Simulation summary

Crystal  Space group  Case  experimental value  Theory  Remark  Result
ordered Mg0.25Cd0.5Zn0.25Te  R3m  -  -  HSE06  -  formation energy per atom -0.70 eV per atom
In2AlBAs4  Amm2  -  -  PET-OMAD-S (machine-learned potential)  -  elastic Debye temperature θ_D 295.3 K
CaRhP  P-6m2  -  -  r2SCAN  doubtful  density of states within about 0.2 eV of the Fermi energy 0.703 states/eV per atom
CsVN2  Fd-3m  -  -  LAK  -  volume 18.6 Å^3/atom
ZrPtNiCu  Pmmm  -  -  PBEsol  -  minimum optical phonon frequency ω_min at the Γ point (imaginary modes negative) 117.9 cm⁻¹
MnPtF6  R-3  +2% uniaxial deformation along [11-20]  -  PBEsol+DMFT  -  max. long-lived d moment (PM state) 4.879 Bohr magnetons; largest instantaneous d-shell magnetic moment 4.892 Bohr magnetons
TiTaCd2  P4/mmm  -  -  PBEsol  -  longitudinal acoustic velocity (polycrystalline average) 4.155 km/s; transverse wave speed c_T in a polycrystalline solid 2.157 km/s; elastic Debye temperature θ_D 274.1 K
VWTaO6  P42nm  -  -  HLE17  not the ground state  total magnetic moment per atom 0.34 Bohr magnetons per atom
ordered In2Se2.5S0.5  Cm  -  -  optB88-vdW  -  m_h* (harmonic average over directions) 0.630 m0
YMnAl2  Cmcm  -  -  HSE06  -  minimum optical phonon frequency ω_min at the Γ point (imaginary modes negative) 113.5 cm⁻¹
ZrSeTe  C2/m  -  -  r2SCAN+rVV10  -  density of states within about 0.2 eV of the Fermi energy 0.082 states/eV per atom
Sr2Ca2Bi2S  I4/mmm  -  -  r2SCAN  -  electron effective mass 0.27 m0
Co2Si2Ge  P-3m1  -  -  PBEsol+DMFT  -  max. long-lived d moment (PM state) 0.053 Bohr magnetons; largest instantaneous d-shell magnetic moment 1.305 Bohr magnetons; quasiparticle mass enhancement factor m*/m_b 1.195
ordered Al1.5In0.5S3  Cm  (001) biaxial strain, ε_∥ = +3%, ε_⊥ = 0  -  r2SCAN  -  minimum optical phonon frequency ω_min at the Γ point (imaginary modes negative) 65.89 cm⁻¹; one-third of the trace of the high-frequency dielectric tensor 3.947; static refractive index n(0) averaged over directions 1.987
Cu2ZnSnS4  I-4  +1% uniaxial strain along [001]  -  WC  -  calculated direct band gap 0.183 eV
InGa2Al3P6  P-4m2  at 1 gigapascals  -  HSE06  -  calculated electronic band gap 2.25 eV
Li2GeMoN4  I-4  +2% biaxial strain in the (001) plane  -  HSE06  -  minimum optical phonon frequency ω_min at the Γ point (imaginary modes negative) 250.0 cm⁻¹
ZrCuIn  F-43m  -  -  HSE06  -  density of states within about 0.2 eV of the Fermi energy 0.131 states/eV per atom; Hill-averaged shear modulus G_H 60.62 GPa; E_Hill 152.8 GPa; elastic stiffness constant C11 194.3 GPa; elastic stiffness constant C12 62.26 GPa; elastic stiffness constant C44 57.28 GPa
wurtzite indium phosphide  -  (10-10) biaxial strain, ε_∥ = -4.5%, ε_⊥ = 0  -  GFN1-xTB (tight binding)  -  strain energy per atom 60.38 meV/atom; average in-plane stress (tensile positive) -8.872 GPa
KCa2InCl6  R3  on the lattice of KCa2InBr6  -  DD-r2SCANH  -  calculated electronic band gap 6.71 eV
CdO  Fm-3m  -0.8% biaxial strain in the (001) plane  unstrained CdO (rocksalt, Fm-3m): highest zone-centre phonon = 262 cm⁻¹ (infrared measurements)  HSE06  without LO-TO splitting  top zone-centre optical mode 271 cm⁻¹
InAl5As3Sb3  P3m1  -  -  PBEsol  -  transverse wave speed c_T in a polycrystalline solid 2.682 km/s; elastic Debye temperature θ_D 297.0 K
MnFePt2  I-4m2  -  -  AM05  -  formation energy per atom -0.23 eV per atom
ordered Mg0.4Zn0.6S0.4Te0.6  R3m  -  -  HSE06  -  formation energy per atom -0.88 eV per atom
Ba2SrWO6  Fm-3m  in the Ba2CaWO6 lattice  -  HSE06  -  calculated direct band gap 4.471 eV
ZrNbF6  Fm-3m  on the lattice of TiNbF6  -  r2SCAN  doubtful: a missing or small moment may come from starting with too little spin, or none  density of states within about 0.2 eV of the Fermi energy 0.962 states/eV per atom
Ti2NbC2  C2/c  -  -  HISS  -  density of states within about 0.2 eV of the Fermi energy 0.343 states/eV per atom
Sr2MgSe3  Immm  -  -  PBEsol  -  one-third of the trace of the high-frequency dielectric tensor 5.942; static refractive index n(0) averaged over directions 2.438
Ca2BaTe3  P-3m1  -  -  DD-r2SCANH  -  calculated electronic band gap 2.55 eV
Cu2CdGeSSe3  Cm  at 2 GPa  -  HSE06  -  calculated direct band gap 1.164 eV
A15 niobium-tin  Pm-3n  +0.8% uniaxial deformation along [001]  unstrained Nb3Sn (Pm-3n): volume = 18.49 Å³/atom (diffraction)  r2SCAN+D3(BJ)-ATM  -  volume 18.5 Å^3/atom
Ag2O3  Fdd2  -  volume = 12.36 Å³/atom (diffraction)  r2SCAN+D4+SOC  -  volume 12.3 Å^3/atom